Computed values

formula  symmetry  system  functional  remark  result  lab value
AcInSr  #194  -  r²SCAN  -  mass density 6.35 g cm⁻³; signed distance to the hull of all other phases (positive above) -27 meV per atom; cohesive energy E_c 3.04 eV/atom; Fermi-level density of states 0.12 per eV per atom  -
O48Pb16TaTi15  #107  -  r²SCAN  -  K_0 74 GPa  -
Lu3TaO7  C2221  -  r²SCAN  -  magnetic moment 0.00 μ_B/atom  -
Bi8Lu7O32Ru  #1  (1 1 -1) face  r²SCAN  -  surface energy per unit area 0.84 J/m^2  -
OsTa4  #166  -  r²SCAN  -  mass density 17.88 g cm⁻³; signed distance to the hull of all other phases (positive above) 21 meV per atom; cohesive energy E_c 8.27 eV/atom; Fermi-level density of states 0.56 per eV per atom  -
beta-N4Si3  -  gallium at the silicon position  r2SCAN, against HSE06's band edges  -  acceptor transition level relative to the valence band maximum 0.90 eV; ionisation energy of the defect's deepest level with respect to the closer band edge 0.90 eV; peak emission energy E_em of the defect 4.20 eV; defect capture barrier E_b (classical) 6.51 eV  -
BiCuS  #62  -  r²SCAN  -  K_0 51 GPa  -
Al8Mn4Zr  #139  (0 0 1) face  r²SCAN  -  E_vac − E_F 3.97 eV  -
Sc2Te3  #70  no spin  r²SCAN  -  volume 30.4 Å³/atom  Sc2Te3 (Fddd): volume 29.41 Å³/atom (298 K, diffraction)
MgNZr2  #166  helium interstitial  r²SCAN  -  binding energy (BE) of one additional He atom -1.77 eV; volume occupied by a single inserted He atom 5.2 Å^3; change in the cell's net magnetic moment due to a single helium interstitial 0.00 Bohr magnetons  -
FeRh4  #87  -  r²SCAN  -  mass density 11.48 g cm⁻³; signed distance to the hull of all other phases (positive above) 29 meV per atom; cohesive energy E_c 5.35 eV/atom; Fermi-level density of states 1.08 per eV per atom  -
TmZr3  #194  (0001) face, slab: large  r²SCAN  -  DFT-r2SCAN adsorption energy of atomic hydrogen -1.19 eV  -
Ag5Ga2  #15  (1 1 -3) face  r²SCAN  -  surface energy per unit area 0.88 J/m^2  -
BRe2Ta  #63  (0 1 0) face  RPBE  on (010), next to Re and Ta  ΔE‡(N2* dissociation, RPBE) 0.32 eV; RPBE dissociative adsorption energy of N2 (adjacent fragments) -2.42 eV  -
SrCa3O4  Pm-3m  -  EOM-CCSD  -  F-centre mean absorption energy ⟨E_abs⟩ (EOM-CCSD) 4.30 eV; photon energy hν of the lowest F-centre band component (EOM-CCSD) 4.30 eV; splitting of the F-center band components at the EOM-CCSD level 0.00 eV  -
MnIn24Si23O72  P312  -  r²SCAN  the magnetic order is undecided  magnetic moment 0.03 μ_B/atom  -
GeInSe3  #162  (0001) face  r²SCAN  -  surface energy per unit area 0.03 J/m^2  -
MgPd2Al  P4/mmm  (001) surface  r²SCAN  -  surface energy per unit area 1.49 J/m^2  -
AlO6Sb3  #36  -  HSE06  -  minimum vertical separation between the two lowest conduction bands near the CBM (HSE06, up to 5 eV) 0.17 eV  -
Li32MnO64Ta31  #187  -  r²SCAN  -  volume 9.5 Å³/atom  -
C3ScTa2  #71  (0 1 0) face  r²SCAN  -  surface energy per unit area 1.57 J/m^2  -
O2Ti3  #167  (10-11) face  r²SCAN  -  E_vac − E_F 2.87 eV  -
MnAl4  I4/m  -  r²SCAN  -  maximum local magnetic moment 3.14 Bohr magnetons; J_s 0.00 T; Fermi-level spin polarization magnitude 0.00 %; energy gain of the FM state over the most stable alternative spin configuration -152 meV per magnetic atom  -
As2Pt2Sr  #14  (1 0 -2) face  r2SCAN+rVV10  -  surface energy per unit area 0.91 J/m^2  -